Calculated properties

BEEF-vdW run on LuRuSn (space group P4/nmm) finished: average DOS within approximately ±0.2 eV of the Fermi level = 0.660 states/eV per atom
PET-OMat-S (machine-learned potential) run on Ta4Pt (space group I4/m) finished: Hill shear modulus = 67.35 GPa, E_VRH = 182.4 GPa, elastic stiffness c11 = 293.5 GPa, elastic stiffness c12 = 155.9 GPa, elastic stiffness c13 = 176.0 GPa, elastic stiffness c33 = 272.5 GPa
Stillinger-Weber (force field) run on Zn6STe5 (space group C222) finished: Hill shear modulus = 25.11 GPa, E_VRH = 66.93 GPa, Poisson's ratio (Hill) = 0.333, polycrystalline longitudinal elastic wave velocity vl = 4.273 km s⁻¹, polycrystalline transverse sound velocity = 2.140 km s⁻¹, Debye temperature from elastic wave velocities = 238.8 K
EAM (force field) run on PtAl5 (space group P-3m1) (remark: doubtful: it relaxed to a cell whose proportions differ from the given one's by over 8%; without LO-TO splitting) finished: maximum zone-center phonon frequency (no LO-TO splitting) = 303 cm-1
r²SCAN run on delta-WN finished: cell volume per atom = 10.2 Å^3/atom; vs measured: volume 10.23 Å³/atom (diffraction)
PBEsol run on Sn2SSeTe2 (space group C2) finished: E_form = -0.18 eV per atom
r²SCAN run on BaMgAl (space group I4/mmm), +1% uniaxial strain along [110] finished: length of lattice vector a = 4.892 Å, lattice constant c = 16.15 Å, calculated density = 3.242 g/cc, mean distance to the closest neighbouring atom = 3.150 Å, minimum first-shell distance around Ba = 3.665 Å, longest Ba–neighbour distance in the first coordination sphere = 4.260 Å
HSE06 run on Rb4SSe (space group P4/mmm) finished: theoretical minimum direct band gap = 2.774 eV
HSE06 run on B2 PdCu (space group Pm-3m), -1.5% (111) biaxial strain, out-of-plane dimension fixed finished: theoretical band gap = 0.00 eV; vs measured: unstrained PdCu (Pm-3m): band gap 0 eV (metallic, no gap)
r²SCAN run on Ru5TiSi4 (space group P4/mmm) finished: cell volume per atom = 12.8 Å^3/atom
PET-OMAD-S (machine-learned potential) run on Si3GeSn2 (space group I-4m2) finished: elastic stiffness c44 = 41.69 GPa, Poisson's ratio (Hill) = 0.276, theoretical Vickers hardness (Hv, empirical model) = 4.976 GPa, polycrystalline longitudinal elastic wave velocity vl = 4.931 km s⁻¹, polycrystalline transverse sound velocity = 2.743 km s⁻¹, Debye temperature from elastic wave velocities = 311.4 K
MACE-MPA-0 (machine-learned potential) run on Ta2Ti2Ir3Rh (space group Fmmm) finished: incompressibility = 221 GPa
r2SCAN+SOC run on Y2GaC (space group R-3m) finished: cell volume per atom = 21.3 Å^3/atom
PBEsol run on LaPdGa5 (space group P4/mmm) finished: calculated density = 7.292 g/cc, mean distance to the closest neighbouring atom = 2.722 Å, length of lattice vector a = 4.401 Å, lattice constant c = 6.983 Å, average of the 8 shortest interatomic distances from the Pd site = 2.584 Å
PBEsol run on La3O4Br (space group P4/mmm), using the Ac3O4Br cell parameters finished: lowest Γ-point phonon frequency excluding acoustic modes (imaginary reported as negative) = -38.76 cm-1, average high-frequency dielectric constant = 4.262, n_avg (long-wavelength limit, mean over directions) = 2.064, extraordinary minus ordinary refractive index = -0.191
SOGGA run on W2Ru3Pt3 (space group P-6m2) finished: cell volume per atom = 14.2 Å^3/atom
PET-MAD-S 1.6 (machine-learned potential) run on Mg6SiAl (space group P4/mmm) finished: cell volume per atom = 19.9 Å^3/atom
r²SCAN run on NbRh (space group P4/mmm), applied [100]–[001] shear of +1.2% finished: lowest Γ-point phonon frequency excluding acoustic modes (imaginary reported as negative) = 152.5 cm-1
r²SCAN run on Cd3Se2Te (space group P3m1) finished: cell volume per atom = 30.9 Å^3/atom
SOGGA run on tetragonal perovskite BaTiO3, -2.4% (110) biaxial strain, out-of-plane dimension fixed finished: static dielectric constant κ = 604.2; vs measured: unstrained BaTiO3 (perovskite, P4mm): static permittivity 1700 (ceramic)
MACE-MPA-0 (machine-learned potential) run on Y4PAsBiSb (space group P2/m) finished: incompressibility = 66 GPa
HSE06 run on A15 Mo3Si (space group Pm-3n) finished: lowest Γ-point phonon frequency excluding acoustic modes (imaginary reported as negative) = 148.3 cm-1
LDA run on ZnIn2Se4 (space group P-42m), under biaxial strain of -2% in the (001) plane (remark: without LO-TO splitting) finished: maximum zone-center phonon frequency (no LO-TO splitting) = 230 cm-1
TPSS run on Ti6HfAl (space group P-6m2) finished: E_form = -0.07 eV per atom